DFT results

Formula & Symmetry & Case & Method & Result & experiment \\
\hline
tetragonal Ca$_{2}$LaCP & P4mm & (001) biaxial strain, ε$_{∥}$ = +1.5%, ε$_{⊥}$ = 0 & r²SCAN & strain energy per atom 4.023 meV/atom; mean in-plane stress σ$_{∥}$ (positive = tensile) 1.710 GPa & - \\
fcc Co & - & - & SevenNet-l3i5 (machine-learned potential) & average volume per atom 10.9 Å³ per atom & volume 11.13 Å³/atom (diffraction) \\
La2FeScO6 & R-3 & +3% uniaxial strain along [0001] & rSCAN & maximum local spin moment 4.107 Bohr magnetons & - \\
trigonal TiSi$_{2}$C$_{3}$ & P3m1 & biaxial ε$_{∥}$ = -1.5%, (0001) plane & DFT-LDA & strain energy per atom 7.486 meV/atom; mean in-plane stress σ$_{∥}$ (positive = tensile) -7.386 GPa & - \\